hybrid DFT (HSE06) gives Mg₄TeSe₂S (space group P4̄m2) a calculated Eg^dir of 3.05 eV.
DFT (PBE) predicts that La5Tl2 (space group I4/mmm) has an E_f of -0.25 eV per atom.
DFT (r2SCAN) predicts that SmIrSb (space group Pnma) (remark: 4f moments left out) has a magnetic moment per atom of 0.00 μB per atom.
band alignment in G0W0 (on r²SCAN's bands) predicts that a (0001) slab of thorium nitride iodide (space group R3̄m) has an E_vac − E_VBM at the G0W0 level of 6.74 eV and a G0W0 electron affinity of the most stable surface of 3.67 eV.
DFT (r2SCAN) predicts that TiPt₃ (space group C2/m) has a magnetic moment per atom of 0.00 μB per atom.
r²SCAN+rVV10 predicts that NaScBr₃F (space group Cmmm) has a cell volume per atom of 26.8 Å^3/atom.
DFT (r2SCAN) predicts that RaBaCuSi (space group Pmmn) has a magnetic moment per atom of 0.00 μB per atom.
band alignment in G0W0 (on r²SCAN's bands) gives the (10-10) surface of wurtzite ZnO (space group P63mc) a G0W0 ionization potential of the most stable surface of 7.53 eV and an EA (G0W0) of 4.63 eV. When it is measured, the ionisation energy is 7.82 eV ((10-10) face) and the electron affinity is 4.6 eV ((10-10) face).